Calculated properties

Task: estimate the rigid-ion Morse (force field) result for Sr2TiSnO6 (P4/mmm) (at 3 GPa) (remark: without LO-TO splitting).
Answer: highest zone-center phonon frequency 814 cm-1

Task: estimate the PBEsol result for rock-salt NaBr (Fm-3m) (remark: without LO-TO splitting).
Answer: highest zone-center phonon frequency 136 cm-1
When NaBr (Fm-3m) is measured, the highest zone-centre phonon is 135 cm⁻¹ (film, far-infrared transmission).

Task: estimate the PET-MAD-S 1.6 (machine-learned potential) result for ordered Na0.5Li0.5Br (P4/mmm) (remark: without LO-TO splitting).
Answer: highest zone-center phonon frequency 188 cm-1

Task: estimate the optB88-vdW result for MoPb2 (P6222) (remark: without LO-TO splitting).
Answer: highest zone-center phonon frequency 150 cm-1

Q: What does CHGNet 0.3.0 (machine-learned potential) give for K2NiF4-type Sr2SnO4 (I4/mmm) (remark: without LO-TO splitting)?
A: The highest zone-center phonon frequency is 613 cm-1.

Q: What does GFN1-xTB (tight binding) give for Al3P2As (I-4m2) (remark: without LO-TO splitting)?
A: The highest zone-center phonon frequency is 406 cm-1.

Task: estimate the PBE+D3(BJ) result for WSSe (P-3m1) (uniaxially strained by +1.5% along [11-20], zero transverse strain) (remark: without LO-TO splitting).
Answer: highest zone-center phonon frequency 417 cm-1
Measurements on WSSe (Janus 2H-type monolayer, P3m1) find a highest zone-centre phonon of 423 cm⁻¹ (monolayer, 10 K, Raman).

Task: estimate the Stillinger-Weber (force field) result for ordered Cd0.5Zn0.5Se (P3m1) (remark: without LO-TO splitting).
Answer: highest zone-center phonon frequency 318 cm-1

Task: estimate the LDA result for Nb2Mo4IrPt (Pm) (remark: without LO-TO splitting).
Answer: highest zone-center phonon frequency 308 cm-1

Task: estimate the PBE+D3(BJ) result for CuZnAlSb2 (Pmmm) (remark: without LO-TO splitting).
Answer: highest zone-center phonon frequency 283 cm-1

Task: estimate the GFN1-xTB (tight binding) result for beta-tin Ge (remark: without LO-TO splitting).
Answer: highest zone-center phonon frequency 81 cm-1
Experiment gives Ge (diamond type, Fd-3m) a highest zone-centre phonon of 301 cm⁻¹ (Raman scattering).

Task: estimate the PBE result for α-LiFeO2-type LiInO2 (uniaxial strain ∥ [001]: -2%) (remark: without LO-TO splitting).
Answer: highest zone-center phonon frequency 514 cm-1

Q: What does r²SCAN give for hexagonal CdTe (P63mc) (uniaxial strain ∥ [1-100]: +1.5%) (remark: without LO-TO splitting)?
A: The highest zone-center phonon frequency is 142 cm-1.
In experiments on unstrained CdTe (F-43m), the highest zone-centre phonon is 141 cm⁻¹ (Raman scattering).

Task: estimate the PET-OMat-S (machine-learned potential) result for CoTi (Pm-3m) (on the lattice of CoFe) (remark: without LO-TO splitting).
Answer: highest zone-center phonon frequency 291 cm-1

Task: estimate the PBE+D3(BJ) result for ordered In0.5Ga0.5S (P63mc) (lattice fixed to that of InGaSe2) (remark: without LO-TO splitting).
Answer: highest zone-center phonon frequency 295 cm-1

Task: estimate the revPBE+D3(BJ) result for Li3Cl2Br (P-6m2) (remark: without LO-TO splitting).
Answer: highest zone-center phonon frequency 461 cm-1

Task: estimate the PET-OMAD-S (machine-learned potential) result for L12 Pd3Au (Pm-3m) (remark: without LO-TO splitting).
Answer: highest zone-center phonon frequency 209 cm-1

Q: What does PET-OMat-S (machine-learned potential) give for Sn2CGe (P-4m2) (at 4 GPa) (remark: without LO-TO splitting)?
A: The highest zone-center phonon frequency is 469 cm-1.

Task: estimate the PBEsol result for CaMgAsI (Pmm2) (+2% biaxial strain parallel to (001)) (remark: without LO-TO splitting).
Answer: highest zone-center phonon frequency 326 cm-1

Q: What does PBEsol give for spinel MgRh2O4 (Fd-3m) (remark: without LO-TO splitting)?
A: The highest zone-center phonon frequency is 606 cm-1.

Q: What does PBEsol give for AgTaO3 (R-3c) (uniaxial strain ∥ [0001]: -1.5%) (remark: without LO-TO splitting)?
A: The highest zone-center phonon frequency is 910 cm-1.

Task: estimate the SevenNet-l3i5 (machine-learned potential) result for an ultrathin sheet of AsSbSe3 (remark: without LO-TO splitting).
Answer: highest zone-center phonon frequency 239 cm-1

Task: estimate the PBE+D3(BJ) result for β-GaS (P63/mmc) (-1.5% biaxial strain in the (0001) plane) (remark: without LO-TO splitting).
Answer: highest zone-center phonon frequency 367 cm-1
Experiment gives unstrained GaS (layered hexagonal, P63/mmc) a highest zone-centre phonon of 359 cm⁻¹ (Raman spectroscopy).

Task: estimate the SevenNet-0 (machine-learned potential) result for CsCl-type CuPd (remark: without LO-TO splitting).
Answer: highest zone-center phonon frequency 195 cm-1